DFT results

Within PET-MAD-S 1.6 (machine-learned potential), a (110) slab of AlGaN3Sc (I4mm) (film 6.5 angstroms in thickness) is found to have a surface formation energy of 1.20 J m⁻².

A (11-20) slab of Al2GaInSb4 (R3m) (film 4.4 angstroms in thickness) was studied in GGA-PBEsol, where its IP equals 5.00 eV.

A (110) slab of ordered Hf0.5Zr0.5C (P4/mmm) (film 9.3 angstroms in thickness) was studied in GGA-PBEsol (remark: doubtful: the k-mesh, or the interpolation on it, may be too coarse), where its DOS near E_F (about ±0.2 eV) equals 0.155 states/eV per atom.

Within HSE06@PBE, the (110) surface of HfGeTe4 (Cmc21) (11.5 Å film) is found to have a calculated minimum direct band gap of 1.075 eV.

Within PBEsol+D3(BJ), the (11-20) surface of CdZnTe2 (R3m) (8.8 Å film) is found to have an IP of 5.31 eV.

Within MACE-MPA-0 (machine-learned potential), AsSb6SiZr10 (P-31m) is found to have a volume of 21.2 Å³/atom.

The (11-20) surface of ScAlO3 (R3c) (5.1 Å film) was studied in GGA-PBE, where its IP equals 6.42 eV.

Within rev-vdW-DF2, GeSb2Se2Te2 (R3m) is found to have an a-axis lattice constant of 4.169 angstrom, a c of 38.62 angstrom, a ρ_calc of 6.251 g/cm^3, a mean nearest-neighbour distance of 2.904 angstrom and a mean layer spacing of 12.87 angstrom.

AsB2N (P3m1) was studied in AM05, where its DOS near E_F (about ±0.4 eV) equals 0.063 states/eV per atom.

A (001) slab of NaCl-type cadmium sulfide (film 10.8 angstroms in thickness) was studied in DFT-LDA, where its IP equals 5.32 eV. Experiment gives CdS (P63mc) an ionisation energy of 7.21 eV.

Within GGA-PBEsol, MnTiO3 (R3c) is found to have a maximum local spin moment of 3.763 μ_B. When it is measured, the ordered moment is 3.9 μB (for Mn, 2 K, neutron diffraction).

Within DFT-LDA, a (11-20) slab of AsGa3PSb (P3m1) (film 8.1 angstroms in thickness) is found to have an IP of 5.08 eV.

An isolated sheet of Mo2S4Se2V (Cm) (1L) was studied in GGA-PBE, where its calculated band gap E_g equals 0.00 eV.

Within HSE06+D3(BJ), a neutral vacant O site (next to 4 Mg and 2 Zn) in ordered Mg0.5Zn0.5O (P4/mmm) (supercell of 32 atoms) is found to have a calculated maximum gap around the Fermi energy of 2.708 eV and a calculated highest occupied to lowest unoccupied eigenvalue gap of 2.708 eV. In the lab, Mg0.5Zn0.5O (alloy) shows a band gap of 4.5 eV (film, metastable solid solution).

HgMnSe2 (Cm) was studied in r²SCAN, where its maximum local spin moment equals 4.284 μ_B.

Within r²SCAN, Si at the P position in AlB3P2Sb2 (Cmm2) (1 in every 8 substituted) is found to have a DOS near E_F (about ±0.4 eV) of 0.114 states/eV per atom.